DFT results

DFT-LDA predicts that Sc4PtAu2Ga in R-3m (same cell size and shape as Sc4PtCu2Ga) has a theoretical E_gap of 0.00 eV.

r²SCAN predicts that Pt7LiCu4 in Pmm2 has a theoretical E_gap of 0.00 eV.

GGA-PBEsol predicts that EuMgAl3 in I-4m2 has a theoretical E_gap of 0.00 eV.

r²SCAN gives Rh2Pt2Cu3 in C2/m (on the lattice of Co2Pt2Cu3) a theoretical E_gap of 0.00 eV.

HSE gives Ag2MoO4 (silver(I) molybdate) in Fd-3m a theoretical E_gap of 3.65 eV. In the lab, it shows an optical gap of 3.38 eV (the highest of five samples, the lowest being 3.30 eV, at an unstated temperature, by diffuse reflectance, on a powder).

GGA-PBEsol gives Cd3Be5S4Se4 in P3m1 a theoretical E_gap of 0.73 eV.

DFT-LDA predicts that MnFePdNi5 in Amm2 has a theoretical E_gap of 0.00 eV.

HSEsol gives Ta3NbW2C3 in P3m1 (P3m1 configuration, 12% heteroatomic pairs) a theoretical E_gap of 0.00 eV.